Calculated properties

[DFT-r2SCAN] TiCu3 (Pmmn, No. 59): mean atomic volume = 12.6 Å^3/atom
[optB86b-vdW] trigonal BaSi2: mean atomic volume = 25.1 Å^3/atom [experiment: volume = 25.20 Å³/atom (diffraction)]
[DFT-HSE06] Li3AuZnAlAs3 (C222_1, No. 20): mean atomic volume = 17.7 Å^3/atom
[r2SCAN+rVV10] TmAgTe2 (P3m1, No. 156): mean atomic volume = 30.6 Å^3/atom
[DFT-r2SCAN] Be4AlAsSe4 (R3m, No. 160): mean atomic volume = 18.5 Å^3/atom
[DFT-r2SCAN] Ca3Hf2N4 (P-3m1, No. 164): mean atomic volume = 15.2 Å^3/atom
[DFT-HSE06] MgAl2SiO6 (R3, No. 146): mean atomic volume = 8.5 Å^3/atom
[DFT-r2SCAN] Ti3WC4 (P63/mmc): mean atomic volume = 10.1 Å^3/atom
[DFT-r2SCAN] Nb4MoBe2Si (I4/mcm): mean atomic volume = 14.7 Å^3/atom
[r2SCAN+rVV10] KTl3Te2SeS (P21): mean atomic volume = 30.4 Å^3/atom
[r2SCANh] Li2Ti5Mo3O20 (Pnc2, No. 30): mean atomic volume = 10.5 Å^3/atom
[DFT-r2SCAN] Nd3Ni2B2N3 (I4/mmm, No. 139): mean atomic volume = 13.3 Å^3/atom